Calculated properties

Zr$_2$MgN (R$\bar{3}$m, #166) | r2SCAN | in-plane ρλ product: 14.46 10⁻¹⁶ Ω m² | c-axis resistivity–mean free path product: 18.15 10⁻¹⁶ Ω m²
NiSi$_2$ (Fm$\bar{3}$m, #225), biaxially strained by -1.5% in the (110) plane | r2SCAN | volume: 13 Å³ per atom; vs experiment: unstrained NiSi2 (Fm-3m): volume = 13.17 Å³/atom (diffraction)
MoAsP (C2/m, #12) | WC | electronic DOS in a window of about ±0.2 eV centered on the Fermi energy: 0.377 states/eV per atom
BaSr5Ni2O8 (C2) | PBEsol | polycrystalline longitudinal elastic wave velocity v$_l$: 5.275 km/s | transverse elastic wave velocity in the polycrystal: 2.921 km/s | θ$_D$^el: 388.2 K
Zn$_4$CuRuLa$_2$ (Amm2, #38) | HSE06 | electronic DOS in a window of about ±0.2 eV centered on the Fermi energy: 0.412 states/eV per atom
CuNiLaSi (P$\bar{6}$m2, #187) | r2SCAN | ΔE$_f$: -0.5 eV per atom
Pd$_7$Ti (Fm$\bar{3}$m, #225) | r2SCAN | volume: 15 Å³ per atom
Ag$_3$NaSiSe$_4$ (P$\bar{4}$3m, #215) | PET-OMAD-S (machine-learned potential) | volume: 29 Å³ per atom